{"compound": "rhombohedral BaGeF6", "space_group": "R-3m, no. 166", "system": "(0001)-plane biaxial strain: +0.8%", "method": "MACE-MPA-0 (machine-learned potential)", "volume [Å³/atom]": 15, "measured": "unstrained BaGeF6 (R-3m): volume = 13.63 Å³/atom (diffraction)"}
{"compound": "tetragonal TiCa2SiO6", "space_group": "P4/mmm, no. 123", "system": "[001] axis strained uniaxially by -1.5%", "method": "MACE-MPA-0 (machine-learned potential)", "volume [Å³/atom]": 10, "measured": "unstrained TiCa2SiO6 (Fm-3m): volume = 10.17 Å³/atom (diffraction)"}
{"compound": "FeCoNi", "space_group": "P3m1", "system": "-2% uniaxial strain along [0001]", "method": "MEAM (force field)", "volume [Å³/atom]": 11}
{"compound": "rhombohedral BiNbLi2O6", "space_group": "R3, no. 146", "method": "MACE-MPA-0 (machine-learned potential)", "volume [Å³/atom]": 12}
{"compound": "D022 Al3Ta", "system": "[110] axis strained uniaxially by +2%", "method": "PET-OMat-S (machine-learned potential)", "volume [Å³/atom]": 16, "measured": "unstrained Al3Ta (I4/mmm): volume = 15.75 Å³/atom (293 K, diffraction)"}
{"compound": "simple cubic Sn", "method": "r2SCAN meta-GGA", "volume [Å³/atom]": 29, "measured": "Sn (I41/amd): volume = 27.06 Å³/atom (298 K, diffraction)"}
{"compound": "orthorhombic Al8Ni7Co", "space_group": "Pmmm, no. 47", "system": "(001)-plane biaxial strain: -0.5%", "method": "EAM (force field)", "volume [Å³/atom]": 11}
{"compound": "Sb2WO6", "space_group": "Aea2", "system": "+3% biaxial strain in the (010) plane", "method": "MACE-MPA-0 (machine-learned potential)", "remark": "doubtful: it relaxed to a cell whose proportions differ from the given one's by over 8%", "volume [Å³/atom]": 15, "measured": "unstrained Sb2WO6 (P-1): volume = 14.04 Å³/atom (295 K, diffraction)"}
{"compound": "rhombohedral BiAsSeTe2", "space_group": "R3m, no. 160", "method": "r2SCAN+D3(BJ)", "volume [Å³/atom]": 29}
{"compound": "monoclinic TiSiO4", "space_group": "P2, no. 3", "method": "GGA-PBEsol", "volume [Å³/atom]": 16}
{"compound": "tetragonal Ti2CaSrO6", "space_group": "P4/mmm, no. 123", "method": "r2SCAN meta-GGA", "volume [Å³/atom]": 12}
{"compound": "MnO2", "space_group": "Fd-3m", "method": "CHGNet 0.3.0+D3(BJ) (machine-learned potential)", "volume [Å³/atom]": 11, "measured": "MnO2 (P42/mnm): volume = 9.30 Å³/atom (diffraction)"}
{"compound": "Sr2HfNbO6", "space_group": "P4/mmm", "system": "+0.75% uniaxial strain along [110]", "method": "DFT-LDA", "volume [Å³/atom]": 13}
{"compound": "tetragonal VTaSc2O8", "space_group": "I-4, no. 82", "system": "(001)-plane biaxial strain: -2%", "method": "GGA-PBEsol", "volume [Å³/atom]": 10}
{"compound": "cubic La2Si2O7", "space_group": "Fd-3m, no. 227", "system": "[001] axis strained uniaxially by -1.6%", "method": "r2SCAN+rVV10", "volume [Å³/atom]": 11, "measured": "unstrained La2Si2O7 (P-1): volume = 13.17 Å³/atom (diffraction)"}
{"compound": "WSiGe", "space_group": "P3212", "system": "-1.5% uniaxial strain along [0001]", "method": "MACE-MPA-0 (machine-learned potential)", "volume [Å³/atom]": 14}